{"formula": "rhombohedral BaGa₂Li₂Mg₂", "sg": "#166", "xc": "DFT-PBEsol", "bulk modulus B_0 [GPa]": 32}
{"formula": "hexagonal C₂TiV", "sg": "#194", "xc": "DFT-PBEsol", "bulk modulus B_0 [GPa]": 295}
{"formula": "tetragonal MgSc₂Zn", "sg": "#99", "xc": "MACE-MPA-0 (machine-learned potential)", "bulk modulus B_0 [GPa]": 50}
{"formula": "cubic SnSr₂", "sg": "#225", "xc": "PET-OMAD-S (machine-learned potential)", "bulk modulus B_0 [GPa]": 27}
{"formula": "Al4P3N", "sg": "P-43m", "xc": "GFN1-xTB (tight binding)", "bulk modulus B_0 [GPa]": 74}
{"formula": "tetragonal Cu₂RuTi", "sg": "#123", "xc": "hybrid DFT (HSE06)", "bulk modulus B_0 [GPa]": 187}
{"formula": "rhombohedral F₆Li₈S", "sg": "#148", "xc": "PET-MAD-S 1.6 (machine-learned potential)", "bulk modulus B_0 [GPa]": 49}
{"formula": "orthorhombic AlGa₂In₂P₅", "sg": "#44", "xc": "DFT-PBEsol", "bulk modulus B_0 [GPa]": 77}
{"formula": "Ca4Sn2SeO7", "sg": "Pm", "xc": "MACE-MPA-0 (machine-learned potential)", "bulk modulus B_0 [GPa]": 89}
{"formula": "trigonal MgMo₂N₄Zn", "sg": "#164", "xc": "PET-OMat-S (machine-learned potential)", "bulk modulus B_0 [GPa]": 246}
{"formula": "orthorhombic BrI₂LiNa₂", "sg": "#63", "xc": "DFT-PBEsol", "bulk modulus B_0 [GPa]": 19}
{"formula": "orthorhombic Al₃CuPtTi", "sg": "#25", "xc": "PET-OMAD-S (machine-learned potential)", "bulk modulus B_0 [GPa]": 112}
{"formula": "cubic RhRuSnZn", "sg": "#216", "xc": "hybrid DFT (HSE06)", "remark": "doubtful: differences from other cells or methods may come from unequal k-meshes, smearings or other settings", "bulk modulus B_0 [GPa]": 202}
{"formula": "tetragonal BaIn₂La", "sg": "#123", "xc": "hybrid DFT (HSE06)", "bulk modulus B_0 [GPa]": 34}
{"formula": "SbTeS", "sg": "C2/m", "xc": "PET-OMAD-S (machine-learned potential)", "remark": "doubtful: it relaxed to a cell whose proportions differ from the given one's by over 8%", "bulk modulus B_0 [GPa]": 27}
{"formula": "La4NiPt3Si4", "sg": "C2", "xc": "DFT-PBEsol", "bulk modulus B_0 [GPa]": 113}
{"formula": "tetragonal NbRu₂Ti", "sg": "#123", "xc": "PET-OMAD-S (machine-learned potential)", "bulk modulus B_0 [GPa]": 225}
{"formula": "rhombohedral BrCl₂K", "sg": "#166", "xc": "vdW-DF2", "bulk modulus B_0 [GPa]": 16}
{"formula": "trigonal As₄Bi₄Cd₃Hg", "sg": "#156", "xc": "MACE-MPA-0 (machine-learned potential)", "bulk modulus B_0 [GPa]": 27}
{"formula": "tetragonal Cu₃InMg₄", "sg": "#123", "xc": "hybrid DFT (HSE06)", "bulk modulus B_0 [GPa]": 60}
{"formula": "tetragonal I₃K₂Na", "sg": "#139", "xc": "DFT (LDA)", "bulk modulus B_0 [GPa]": 19}
{"formula": "LuAlCO", "sg": "P63mc", "xc": "DFT-PBEsol", "bulk modulus B_0 [GPa]": 170}
{"formula": "trigonal Ca₂N₂Sr", "sg": "#164", "xc": "SevenNet-l3i5 (machine-learned potential)", "bulk modulus B_0 [GPa]": 64}
{"formula": "trigonal Al₂AsGa₂Sb₃", "sg": "#156", "xc": "DFT (LDA)", "bulk modulus B_0 [GPa]": 59}
{"formula": "tetragonal AlCTiY₂", "sg": "#123", "xc": "PET-OMAD-S (machine-learned potential)", "bulk modulus B_0 [GPa]": 96}
{"formula": "Cu2GaAsSe4", "sg": "I-42m", "xc": "PET-OMat-S (machine-learned potential)", "remark": "doubtful: the cell is unstable against strain in DFT", "bulk modulus B_0 [GPa]": 58}
{"formula": "tetragonal lanthanum vanadate", "sg": "#141", "xc": "DFT (r2SCAN)", "bulk modulus B_0 [GPa]": 117, "lab value": "LaVO4 (I41/amd): bulk modulus = 93 GPa (nanostructure, high-pressure XRD)"}
{"formula": "monoclinic Bi₂CuO₆V", "sg": "#12", "xc": "PET-OMat-S (machine-learned potential)", "bulk modulus B_0 [GPa]": 100}
{"formula": "Bi2Sb4O8Se", "sg": "P-1", "xc": "DFT-PBEsol", "bulk modulus B_0 [GPa]": 22}
{"formula": "trigonal C₆Si₅W", "sg": "#156", "xc": "GFN1-xTB (tight binding)", "bulk modulus B_0 [GPa]": 195}
{"formula": "trigonal Al₂Bi₂GaP", "sg": "#156", "xc": "DFT-PBEsol", "bulk modulus B_0 [GPa]": 50}
{"formula": "trigonal BGa₄InP₆", "sg": "#156", "xc": "GFN1-xTB (tight binding)", "bulk modulus B_0 [GPa]": 79}